Computed values

| crystal | symmetry | system | theory | remark | result | lab value |
|---|---|---|---|---|---|---|
| YbMn2Ge2 | I4/mmm | - | mBEEF | 4f moments left out | DOS within ~0.4 eV of E_F 0.499 states/eV per atom; spin polarization around the Fermi energy -35.65 %; largest on-site spin moment 2.649 Bohr magnetons | ordered moment = 3.03 μB (for Mn, at 10 K, by neutron diffraction, on a powder) |
| ordered Ga0.75Al0.25P0.75Sb0.25 | #25 | neutral phosphorus self-interstitial, cell size N_atoms = 32 | r2SCAN+SOC | - | calculated largest spacing between adjacent energy levels near the Fermi level 0.911 eV; calculated E_LUMO − E_HOMO 0.000 eV | - |